Simulation summary

HSE run on Cu4In3AlSe8 in P1 finished: calculated width of the largest electronic gap close to EF = 1.130 eV, calculated E_LUMO − E_HOMO = 1.130 eV; vs experiment: CuIn0.75Al0.25Se2 (alloy, I-42d): band gap = 1.2 eV (film, optical transmission)
HSE run on MgO in Fm-3m, Sn dopant on a Mg site, 1 of 16 replaced finished: calculated width of the largest electronic gap close to EF = 3.358 eV, calculated E_LUMO − E_HOMO = 3.358 eV; vs experiment: undoped MgO (magnesia, Fm-3m): band gap = 7.8 eV
HSE run on YAlO3 in Pnma finished: calculated width of the largest electronic gap close to EF = 7.437 eV, calculated E_LUMO − E_HOMO = 7.437 eV
HSE run on Cu3AsS4 in Pmn21, Ir substituting for As, 1 in 4 (remark: doubtful: the cell isn't fully relaxed) finished: calculated width of the largest electronic gap close to EF = 1.032 eV, calculated E_LUMO − E_HOMO = 1.032 eV; vs experiment: undoped Cu3AsS4 (enargite, Pmn21): band gap = 1.3 eV
HSE run on TiVO4 in Pmc21, neutral Ti-site vacancy, 24-atom simulation cell finished: calculated width of the largest electronic gap close to EF = 2.641 eV, calculated E_LUMO − E_HOMO = 2.641 eV, M_tot per cell = 0.000 μ_B, largest on-site spin moment = 0.000 μ_B
GGA-PBEsol run on MgZn2Se2Te in Imm2, Ag substituting for Mg, 1 in 5 (remark: doubtful: the moment doesn't fit the electron count, so bands are partly filled on this k-mesh) finished: calculated width of the largest electronic gap close to EF = 0.723 eV, calculated E_LUMO − E_HOMO = 0.000 eV
DD-RSH-CAM run on FrPbCO3F in P-6m2, neutral Fr vacancy, 28-atom cell (remark: doubtful: the k-mesh, or the interpolation on it, may be too coarse) finished: calculated width of the largest electronic gap close to EF = 5.409 eV
DD-PBE0 run on WMo3SSe7 in Pm, neutral Se-site vacancy (site 7 of 7), 24-atom simulation cell finished: calculated width of the largest electronic gap close to EF = 0.690 eV, calculated E_LUMO − E_HOMO = 0.690 eV
r²SCAN0 run on InGa5P6 in Pmm2, neutral P on the Ga site (site 3 of 3), 24-atom simulation cell (remark: doubtful) finished: calculated width of the largest electronic gap close to EF = 0.729 eV
HSE run on AgIn2AsS2 in I-4m2, Te dopant on an As site, 1 of 5 replaced finished: calculated width of the largest electronic gap close to EF = 0.603 eV, calculated E_LUMO − E_HOMO = 0.000 eV
DD-PBE0 run on MgZnSi2O6 in C2/c, In dopant on a Zn site, 1 of 4 replaced finished: calculated width of the largest electronic gap close to EF = 4.210 eV, calculated E_LUMO − E_HOMO = 2.380 eV, M_tot per cell = 1 μ_B, largest on-site spin moment = 0.260 μ_B
HISS+SOC run on wurtzite-stannite Cu2ZnSnS4 (remark: doubtful) finished: calculated width of the largest electronic gap close to EF = 1.722 eV
DD-r²SCANH run on Li2PbGeCl6 in R3, Na dopant on a Li site (site 1 of 2), 1 of 6 replaced finished: calculated width of the largest electronic gap close to EF = 5.907 eV, calculated E_LUMO − E_HOMO = 5.907 eV
HSE run on Sr8AuAs5 in I-4, neutral Au on the As site (site 1 of 2), 28-atom simulation cell (remark: doubtful: the moment doesn't fit the electron count, so bands are partly filled on this k-mesh) finished: calculated width of the largest electronic gap close to EF = 1.122 eV, calculated E_LUMO − E_HOMO = 0.000 eV, M_tot per cell = 1.264 μ_B, largest on-site spin moment = 0.090 μ_B
CAM-B3LYP run on Cs2Li2TiO4 in P-1, N dopant on an O site (site 2 of 4), 1 of 16 replaced (remark: doubtful) finished: calculated width of the largest electronic gap close to EF = 5.546 eV
DD-r²SCANH run on 1T-SnSe2, Zr dopant on a Sn site, 1 of 9 replaced finished: calculated width of the largest electronic gap close to EF = 1.290 eV, calculated E_LUMO − E_HOMO = 1.290 eV; vs experiment: SnSe2 (P-3m1): band gap = 1.0 eV (n-type)
HSE run on In2AlP3 in P21, neutral In-site vacancy (site 1 of 2), 24-atom simulation cell (remark: doubtful: the moment doesn't fit the electron count, so bands are partly filled on this k-mesh) finished: calculated width of the largest electronic gap close to EF = 1.433 eV, calculated E_LUMO − E_HOMO = 0.000 eV, M_tot per cell = 1.5 μ_B, largest on-site spin moment = 0.440 μ_B
DSH run on RhTaO4 in P2/c, Mn substituting for Rh, 1 in 4 finished: calculated width of the largest electronic gap close to EF = 2.661 eV, calculated E_LUMO − E_HOMO = 2.661 eV, M_tot per cell = 4 μ_B, largest on-site spin moment = 3.668 μ_B
optB88-vdW run on Ag2ZnSiO4 in Pc, Ir dopant on an Ag site (site 2 of 2), 1 of 8 replaced finished: calculated width of the largest electronic gap close to EF = 0.294 eV, calculated E_LUMO − E_HOMO = 0.294 eV
WC run on Ba2CoSi2O7 in P-421m, Sr substituting for Ba, 25% Sr (remark: doubtful) finished: calculated width of the largest electronic gap close to EF = 0.565 eV
HSE run on RaCdSbF in P4/nmm finished: calculated width of the largest electronic gap close to EF = 0.720 eV, calculated E_LUMO − E_HOMO = 0.720 eV
HSE run on Na2SiTeO6 in R3 finished: calculated width of the largest electronic gap close to EF = 5.400 eV, calculated E_LUMO − E_HOMO = 5.400 eV
DD-r²SCANH run on BaCu2O2 in I41/amd, As dopant on an O site, 1 of 12 replaced (remark: doubtful) finished: calculated width of the largest electronic gap close to EF = 1.452 eV
HSE12 run on MgZrTiO5 in Cm, neutral O vacancy (site 5 of 10), 48-atom cell finished: calculated width of the largest electronic gap close to EF = 3.460 eV, calculated E_LUMO − E_HOMO = 1.743 eV
HSE run on MgCr2Te4 in I41/amd, Zn dopant on a Cr site, 1 of 8 replaced finished: calculated width of the largest electronic gap close to EF = 0.482 eV, calculated E_LUMO − E_HOMO = 0.000 eV, M_tot per cell = 20 μ_B, largest on-site spin moment = 3.325 μ_B
PBE0 run on Si2CN4 in Pc, Nb substituting for Si, 1 in 8 (remark: doubtful) finished: calculated width of the largest electronic gap close to EF = 2.476 eV
HSE run on SrHfV2O8 in P-1, neutral O-site vacancy (site 2 of 3), 36-atom simulation cell (remark: doubtful: two programs disagree under PBEsol) finished: calculated width of the largest electronic gap close to EF = 2.522 eV, M_tot per cell = 2 μ_B, largest on-site spin moment = 1.327 μ_B
r²SCAN0 run on Rb2PuO2Cl4 in C2/m (remark: doubtful) finished: calculated width of the largest electronic gap close to EF = 4.132 eV, calculated E_LUMO − E_HOMO = 4.132 eV
GGA-PBEsol run on KNaPtTe2 in Cmc21, Cl dopant on a Te site (7-fold site), 1 of 12 replaced finished: calculated width of the largest electronic gap close to EF = 0.575 eV, calculated E_LUMO − E_HOMO = 0.000 eV
HSE run on GaSi3C3N in Pm, Zn dopant on a Ga site, 1 of 4 replaced finished: calculated width of the largest electronic gap close to EF = 2.846 eV, calculated E_LUMO − E_HOMO = 0.661 eV, M_tot per cell = 1 μ_B, largest on-site spin moment = 0.353 μ_B
rMGGAC run on KIO3 in R3 finished: calculated width of the largest electronic gap close to EF = 3.670 eV, calculated E_LUMO − E_HOMO = 3.670 eV; vs experiment: KIO3 (P1): optical gap = 4.02 eV (single crystal, 298 K, optical absorption edge)
sX-LDA run on Co2B2O5 in P-1, Cd dopant on a Co site (site 2 of 2), 1 of 8 replaced finished: calculated width of the largest electronic gap close to EF = 4.851 eV, calculated E_LUMO − E_HOMO = 4.851 eV, M_tot per cell = 21 μ_B, largest on-site spin moment = 2.839 μ_B